Computed values

Calculations on InSb-I with GGA-PBEsol yield a cell volume per atom of 35 Å^3/atom. When it is measured, the volume is 33.98 Å³/atom (diffraction).

With PBEsol+D3, we obtain for CsAu (space group Pm-3m, No. 221) (uniaxial ε_[001] = -3.6%, ε⊥ = 0) a harmonic mean of the directional hole effective masses of 0.098 m₀.

Calculations on AgRh3 (space group Pm-3m, No. 221) with GGA-PBEsol yield a ρ_calc of 12.11 g/cm^3, an average nearest-neighbour interatomic distance of 2.723 Å, a lattice parameter a of 3.852 Å, a mean interatomic distance between rhodium and its 12 nearest neighbouring atoms of 2.723 Å and a mean interatomic distance between silver and its 12 nearest neighbouring atoms of 2.723 Å.

With r2SCAN+rVV10, we obtain for Zr2P2S (space group P-3m1) a formation energy of -1.1 eV per atom.

Calculations on CuAu-type NaBi with GGA-PBEsol yield a lattice parameter a of 3.387 Å, a unit-cell parameter c of 4.847 Å, a ρ_calc of 6.927 g/cm^3 and an average nearest-neighbour interatomic distance of 3.387 Å. Experimentally, it has a = 3.47, c = 4.81 Å (NaBi type) and a density of 6.65 g/cm³ (X-ray).

With GGA-PBEsol, we obtain for LaSBr (space group P4/nmm, No. 129) a cell volume per atom of 25 Å^3/atom.

Calculations on Ag3Ir (space group Pm-3m) with DFT-LDA yield a density of electronic states g(E) within roughly 0.4 eV on either side of the Fermi level of 0.723 states/eV per atom and a mixing energy relative to Ir and Ag in the Fm-3m structure of 426.8 meV per atom.

Calculations on zinc-blende SiC (pressurized to 4 GPa) with GGA-PBEsol yield a computed Eg (direct) of 4.477 eV. Measurements on SiC (cubic, F-43m) at ambient pressure find a smallest direct gap of 6.0 eV (300 K).

With GGA-PBEsol, we obtain for InAl2N3 (space group I-4m2) (-4.5% biaxial strain in the (001) plane) a me* of 0.22 m₀.

With GFN1-xTB (tight binding), we obtain for Sn2GeSi (space group P-4m2) (+1% uniaxial strain along [001]) a cell volume per atom of 28 Å^3/atom.

With GGA-PBEsol, we obtain for B2 RuAl (space group Pm-3m, No. 221) (remark: without LO-TO splitting) a maximum zone-center phonon frequency (no LO-TO splitting) of 321 cm^-1.

Calculations on MgCN2 (space group R-3m) (-1.2% biaxial strain in the (0001) plane) with r²SCAN yield a cell volume per atom of 11 Å^3/atom.

With r²SCAN, we obtain for HfZr3N4 (space group P-6m2) a wavenumber of the lowest-lying optical phonon at the Brillouin zone centre (negative if imaginary) of 105.6 cm^-1.

Calculations on K3AgCl4 (space group Pm-3m) with PET-OMAD-S (machine-learned potential) yield a Debye temperature ΘD from the average sound velocity of 220.8 K.

Calculations on zinc-blende ZnO with RPBE yield a cell volume per atom of 13 Å^3/atom. In the lab, ZnO (P63mc) shows a volume of 11.90 Å³/atom (298 K, diffraction).

Calculations on ZrS (space group P4/nmm, No. 129) with DFT-LDA (remark: doubtful) yield a mean Fermi velocity ⟨vF⟩ of 5.069 10⁵ m/s.

With GGA-PBE, we obtain for HfVCSi (space group P4/mmm) (on the lattice of HfZrCSi) a density of electronic states g(E) within roughly 0.2 eV on either side of the Fermi level of 0.774 states/eV per atom, a mean Fermi velocity ⟨vF⟩ of 2.388 10⁵ m/s, a DOS spin polarization near EF of 62.63 % and a largest on-site spin moment of 0.966 Bohr magnetons.

Calculations on GeSi3 (space group P3m1, No. 156) with GGA-PBEsol yield a cell volume per atom of 21 Å^3/atom.

Calculations on villiaumite (NaF) with GGA-PBEsol yield a Voigt–Reuss–Hill shear modulus of 32.19 GPa, a Hill Young's modulus EH of 79.52 GPa, an elastic stiffness coefficient c11 of 105.8 GPa, an elastic stiffness coefficient c12 of 22.10 GPa, an elastic stiffness coefficient c44 of 26.99 GPa and a Poisson's ratio (Hill) of 0.235. In the lab, it shows a shear modulus of 31.4 GPa, a Young's modulus of 77 GPa (polycrystal, 298 K), a C11 of 97 GPa (295 K), a C12 of 23.8 GPa (NaCl type, single crystal, 300 K, adiabatic), a C44 of 28.1 GPa (cubic, single crystal, 298 K) and a Poisson's ratio of 0.24 (single crystal, 300 K, isotropic average of handbook single-crystal elastic constants).

Calculations on perovskite KMgF3 (space group Pm-3m, No. 221) (pressurized to 9 GPa) with PBEsol+D3(BJ) (remark: doubtful) yield a harmonic mean of the directional hole effective masses of 2.186 m₀.

With GGA-PBEsol, we obtain for MoTaW2 (space group P4/mmm, No. 123) (using the TiTaW2 cell parameters) an ab-plane electron-phonon resistivity at room temperature of 3.984 micro-ohm cm, a phonon contribution to the c-axis resistivity at room temperature of 4.050 micro-ohm cm, an electron-phonon mass enhancement parameter λ of 0.181 and an electronic mean free path ℓ at room temperature of 26.62 nm.

With LDA+U, we obtain for MgZnSe2 (space group P63mc) a me* of 0.13 m₀.

Calculations on alpha-Sn (space group Fd-3m, No. 227) (-1.6% axial strain in the [110] direction) with GGA-PBEsol yield a bulk modulus B of 44 GPa. As measured, unstrained Sn (Fd-3m) has a bulk modulus of 42.5 GPa (semiconducting form).

With GGA-PBEsol, we obtain for MgBeSe2 (space group P3m1, No. 156) a harmonic mean of the directional hole effective masses of 0.529 m₀, a Voigt–Reuss–Hill shear modulus of 23.17 GPa, a Hill Young's modulus EH of 61.37 GPa, an elastic stiffness coefficient c11 of 88.50 GPa and an elastic stiffness coefficient c12 of 39.44 GPa.